SrNb<sub>4</sub>O<sub>6</sub> (P4/mmm) by r²SCAN => field gradient Vzz (Sr) -0.33 ×10²¹ V/m², field gradient's asymmetry (Sr) 0.00, quadrupole coupling size (Sr) 2.45 MHz, highest NQR line (Sr) 0.408 MHz
N (R-3c) by HSE06 => calculated band gap 9.6 eV; vs measured: N2 (Pa-3): optical gap 8.5 eV (film, 6 K, VUV absorption)
Sn<sub>2</sub>VF<sub>8</sub> (C2/m) by r2SCAN+U+rVV10 => Curie Weiss temperature 0.77 K
CaAg<sub>3</sub>Al<sub>2</sub> (P6/mmm) by r²SCAN => wavelength (dip in reflectance) 410 nm, reflectance (dip in reflectance) 46 %
Zr<sub>2</sub>Se<sub>3</sub>S (Pmn2<sub>1</sub>) by r2SCAN+rVV10 => mean Bader charge (Zr) 2.07 e, mean Bader charge (Se) -1.01 e, mean Bader charge (S) -1.12 e
TlBi<sub>2</sub>InO<sub>6</sub> (R3) by r²SCAN => field gradient Vzz (Tl) 21.6 ×10²¹ V/m², field gradient's asymmetry (Tl) 0.00, field gradient Vzz (In) 6.45 ×10²¹ V/m², field gradient's asymmetry (In) 0.00, quadrupole coupling size (In) 120 MHz, highest NQR line (In) 20.1 MHz
PtCuZn<sub>3</sub> (C2/c) by r²SCAN => mean Bader basin volume (Pt) 19.8 Å³, mean Bader basin volume (Cu) 12.2 Å³, mean Bader basin volume (Zn) 11.8 Å³
Ba<sub>2</sub>FeInO<sub>5</sub> (Imma) by r2SCAN+U => mean Bader charge (Ba) 1.56 e, mean Bader charge (Fe) 1.72 e, mean Bader charge (In) 1.93 e, mean Bader charge (O) -1.35 e
Rb<sub>2</sub>KWF<sub>6</sub> (Fm-3m) by r2SCAN+U shifted to the HSE06 gap => refractive index at long wavelengths 1.50, electronic permittivity 2.24, refractive index at 589 nm 1.51, onset of direct absorption at 1 per μm 6.22 eV, calculated onset above band gap 3.65 eV, onset of direct absorption at 10 per μm 7.40 eV
Al (Im-3m) by r²SCAN (remark: elastically unstable) => elastic constant (C11) 57.3 GPa, elastic constant (C12) 95.9 GPa, elastic constant (C44) 56.2 GPa
I2 Se2 U1 (P-1, No. 2) by r2SCAN+rVV10 => electron mass (at 3° from [1−1−1]) 9.1 m_e, electron mass (along [1−11]) 14 m_e
C<sub>18</sub>H<sub>15</sub>IO (P2<sub>1</sub>) by r2SCAN+rVV10 => formation energy 0.0 eV per atom
Y<sub>2</sub>Zn<sub>3</sub>Al (Fmmm) by r²SCAN => wavelength (dip in reflectance) 440 nm, reflectance (dip in reflectance) 30 %
Sr2Pt3AuSn4 (P-4m2) by r²SCAN => unscreened plasma energy of free electrons 4.67 eV, least unscreened plasma energy over polarisations 3.26 eV, lowest plasmon 11.83 eV, plasmonic quality −ε1/ε2 at 633 nm 0.60, sunlight absorbed by an opaque piece 35 %, daylight through a 10 nm film 32 %
Li<sub>2</sub>NpMo<sub>2</sub>O<sub>10</sub> (P-1) by r2SCAN+U => sizes of spin moments (with spin-orbit coupling, Np) 0.74 μB, net spin moment (with spin-orbit coupling) 0.93 μB per formula unit
C<sub>10</sub>H<sub>10</sub>ClFN<sub>2</sub>OS (P-1) by r2SCAN+rVV10 => electrons per atom (filled shells, N 2p) 3.6, band centre from the valence band top (filled shells, N 2p) -6.43 eV, electrons per atom (filled shells, S 3p) 4.4, band centre from the valence band top (filled shells, S 3p) -1.36 eV, electrons per atom (filled shells, Cl 3p) 5.2, band centre from the valence band top (filled shells, Cl 3p) -2.68 eV
Sc4RhAgAu2 (R-3m) by r²SCAN => reflectance (450 nm) 31 %, reflectance (550 nm) 34 %, reflectance (633 nm) 52 %, reflectance (650 nm) 54 %
graphitic ZnO by r²SCAN => electron mass (in the ab plane) 0.21 m_e, electron mass (along c) 0.25 m_e; vs measured: ZnO (P63mc): electron mass 0.28 m_e (single crystal, in the basal plane, bare mass, magnetic field parallel to c, cyclotron resonance); ZnO (wurtzite, P63mc): electron mass 0.28 m_e (along c, 300 K)
Ti3Pd12Ag (P4/mmm) by r²SCAN => mean Bader charge (Ti) 1.59 e, mean Bader charge (Pd) -0.41 e, mean Bader charge (Ag) 0.10 e
Cs<sub>2</sub>P<sub>3</sub> (Fddd) by r2SCAN+rVV10 shifted to the HSE06 gap => calculated onset above band gap 0.20 eV, onset of direct absorption at 10 per μm 1.95 eV, direct absorption at 589 nm 23 per μm, efficiency of an ideal solar cell 0.5 μm thick by direct absorption 22.1 %
Cs2 Hg2 I6 Th1 (C2/m, No. 12) by r2SCAN+rVV10 => mean Bader charge (Cs) 0.84 e, mean Bader charge (Hg) -0.07 e, mean Bader charge (Th) 2.25 e, mean Bader charge (I) -0.63 e
Hf<sub>5</sub>ZrFe<sub>6</sub> (Cmmm) by r²SCAN => resistivity times mean free path along worst axis 28.6 ×10⁻¹⁶ Ω m²
SrAlTaO<sub>5</sub> (C2/c) by r²SCAN => electron mass (at 6° from c) 0.57 m_e, electron mass (at 6° from the normal to the bc plane) 5.9 m_e, electron mass (along b) 6.0 m_e
La<sub>2</sub>Ni<sub>2</sub>Ga<sub>3</sub> (C2/m) by r²SCAN => colour CIELAB (L*) 79, colour CIELAB (a*) -1, colour CIELAB (b*) 5, colour CIELAB (C*) 5